Simulation summary

At the PBE level, trigonal Al2GaAsSb2 (space group P3m1, trigonal) shows a formation enthalpy of -0.23 eV/atom.
At the LDA level, the (11-20) surface of hexagonal CuNi (space group P-6m2, hexagonal) (4.9 Å slab) shows a work function of 4.94 eV.
According to LDA, Nb4InC3 (space group P63/mmc) has a N(E) within ~0.4 eV of E_F of 0.272 states/eV per atom.
According to PBE, the (10-10) surface of trigonal MoTiN2 (space group P-3m1, trigonal) (7.4 Å slab) has a N(E) within ~0.2 eV of E_F of 0.576 states/eV per atom.
According to GFN1-xTB (tight binding), monoclinic GaAlIn2N4 (space group Pm, monoclinic) has a Hill-averaged shear modulus G_H of 36.49 GPa, a Hill Young's modulus E_H of 95.77 GPa, a Poisson's ratio (Voigt–Reuss–Hill average) of 0.312, a H_V (empirical estimate) of 5.511 GPa, a polycrystalline longitudinal elastic wave velocity v_l of 4.988 km s⁻¹ and a S-wave velocity of the polycrystalline material of 2.607 km s⁻¹.
At the r2SCAN level, a neutral O vacancy (V_O) (site 2 of 3) in orthorhombic ordered Si0.75Ge0.25O2 (space group Cmmm, orthorhombic) (periodic cell with 24 atoms) shows an average outward breathing displacement of the defect's nearest neighbours of -0.167 angstrom and a maximum host-atom displacement of 0.660 angstrom.
According to HSE03, a sheet of SnZnSe2 (space group R3m) (3 layers) (remark: doubtful: the gap is so narrow that the bands may be crossed or inverted) has a theoretical band gap E_g of 0.10 eV.
According to PBEsol, the (110) surface of tetragonal ordered Ga0.5Al0.5N (space group P4/mmm, tetragonal) (4.1 Å slab) has an electron affinity of 3.35 eV.
In experiments on HfCl4 (P2/c), a = 6.327, b = 7.377, c = 6.2 Å (diffraction, on the paper's own axes) and the density is 3.9 g/cm³. According to PBE+D3(BJ), monoclinic hafnium tetrachloride (space group P2/c, monoclinic) has a lattice parameter along the a axis of 6.307 angstrom, a lattice parameter b of 7.388 angstrom, a cell length c of 6.175 angstrom, a density ρ of 3.899 g/cc, an average nearest-neighbor distance of 2.376 angstrom and a lattice angle β of the conventional cell of 108.5 deg.
At the PBE level, the (10-10) surface of trigonal TiZr2N3 (space group P-3m1, trigonal) (8.2 Å slab) (remark: doubtful: it includes the strain energy of another functional's geometry) shows a γ_surf of 2.75 J m⁻².
At the PBEsol level, a vanadium dopant on a Zn site in orthorhombic ZnCd2SeTe2 (space group Imm2, orthorhombic) (substitution level 1/5) shows a lattice parameter along the a axis of 4.415 angstrom, a lattice parameter b of 4.401 angstrom, a cell length c of 18.59 angstrom, a mean dopant–neighbour distance over the 4 closest atoms of 2.588 angstrom and a volumetric strain based on volume per atom of 0.281 %.
When IrO2 (P42/mnm) is measured, the volume is 10.68 Å³/atom (diffraction). According to PBEsol, tetragonal iridium oxide (space group P42/mnm, tetragonal) has a mean atomic volume of 10.6 A^3/atom.
At the SevenNet-0 (machine-learned potential) level, orthorhombic PtIrGe2 (space group Pmn21, orthorhombic) shows a mean atomic volume of 16.3 A^3/atom.
At the PBEsol level, trigonal AlGaNAs (space group P3m1, trigonal) shows a N(E) within ~0.4 eV of E_F of 0.093 states/eV per atom.
According to r2SCAN, Na2NiF6 (space group Fm-3m) has a formation enthalpy of -2.35 eV/atom.
At the EAM (force field) level, the (100) surface of monoclinic Ni4Fe (space group C2/m, monoclinic) (10.8 Å slab) shows a γ_surf of 1.95 J m⁻².
At the PET-MAD-S 1.6 (machine-learned potential) level, a neutral Sn-on-Ge antisite in Sn2GeSi5 (space group P-42m) (32-atom cell, from the pure elements) shows a formation energy E_f of 0.24 eV.
According to PBE+D3(BJ), a N dopant on an O site (N_O) in hexagonal lithium iodate (space group P63, hexagonal) (doped with 16.7% nitrogen) has a total magnetization of the cell of 1 μB and a largest local magnetic moment (spin contribution) of 0.852 μB.
According to AM05, the (110) surface of bcc iron (space group Im-3m, cubic) (9.9 Å slab) has a net spin moment of 2.27 μB per atom.
At the MACE-MPA-0 (machine-learned potential) level, tetragonal ZnZrHf (space group I4mm, tetragonal) (remark: without LO-TO splitting) shows a highest-frequency Γ mode without LO–TO splitting of 170 cm^-1.
At the LDA level, the (010) surface of GaAl3As3Sb (space group Cm) (10.2 Å film) shows a γ_surf of 0.80 J m⁻².
According to r2SCAN, an As dopant on a Se site (As_Se) (site 5 of 5) in a sheet of Ga6Se5S (substitution level 1/15) has a total magnetization of the cell of 1 μB and a largest local magnetic moment (spin contribution) of 0.217 μB.
According to PW91, the (010) surface of monoclinic Zn4CaSrP4 (space group C2/m, monoclinic) (8.0 Å slab) (remark: doubtful: it includes the strain energy of another functional's geometry) has a γ_surf of 0.81 J m⁻².
According to mBJ, an As dopant on a Ge site (As_Ge) (next to 2 Si and 2 Sn) in orthorhombic ordered Sn0.125Si0.375Ge0.5 (space group Pmm2, orthorhombic) (substitution level 1/16) has a theoretical widest DOS gap near the Fermi level E_F of 0.571 eV and a theoretical energy gap between occupied and unoccupied states of 0.000 eV.